Calculated properties

When Ta3NbN4 in C2 is calculated with r²SCAN, the atomic volume is 10.8 Å^3/atom. We ran rigid-ion Morse (force field) on ferroelectric orthorhombic ZrO2 (ε_biax = +2% in the (100) plane) and found that its atomic volume is 11.7 Å^3/atom. Measurements on unstrained ZrO2 (Pca21) find a volume of 11.28 Å³/atom (diffraction). When Sn3Si5 in R3m is calculated with MACE-MPA-0 (machine-learned potential), the atomic volume is 25.7 Å^3/atom. We ran Stillinger-Weber (force field) on Cd4SSeTe2 in Pm (-3% biaxial strain in the (001) plane) and found that its atomic volume is 28.8 Å^3/atom. We ran PBE on stannite Cu2HgSiTe4 ([110] axis strained uniaxially by +0.75%) and found that its atomic volume is 29.1 Å^3/atom. When C15 Mg2La in Fd-3m is calculated with PBEsol, the atomic volume is 27.3 Å^3/atom. In experiments on it, the volume is 28.14 Å³/atom (diffraction). We ran PBEsol on In3Al2P5 in I-4m2 (ε_biax = +2% in the (001) plane) and found that its atomic volume is 23.7 Å^3/atom. We ran PBE on RuCoSn2 in P2_1 (ε_biax = +1% in the (010) plane) and found that its atomic volume is 17.1 Å^3/atom. We ran PBE on CaNi2As2 in I4/mmm and found that its atomic volume is 16.8 Å^3/atom. We ran PBE on Ga5AlP6 in Cm and found that its atomic volume is 20.9 Å^3/atom. We ran PBEsol on rocksalt InN and found that its atomic volume is 12.5 Å^3/atom. In experiments on InN (P63mc), the volume is 15.39 Å³/atom (diffraction). When Li7Mg in P-6m2 (+1.6% biaxial strain in the (0001) plane) is calculated with MACE-MPA-0 (machine-learned potential), the atomic volume is 20.6 Å^3/atom. We ran r²SCAN on HfZrO4 in P-4m2 (under 6 GPa pressure) and found that its atomic volume is 10.8 Å^3/atom. We ran PBE on Ti2W2NiCu3 in I4mm and found that its atomic volume is 14.0 Å^3/atom. When V4InC3 in P63/mmc (+1.5% biaxial strain in the (0001) plane) is calculated with PBE, the atomic volume is 11.3 Å^3/atom. We ran PBE on B2 RuAl in Pm-3m and found that its atomic volume is 13.5 Å^3/atom. Experimentally, it has a volume of 13.39 Å³/atom (diffraction).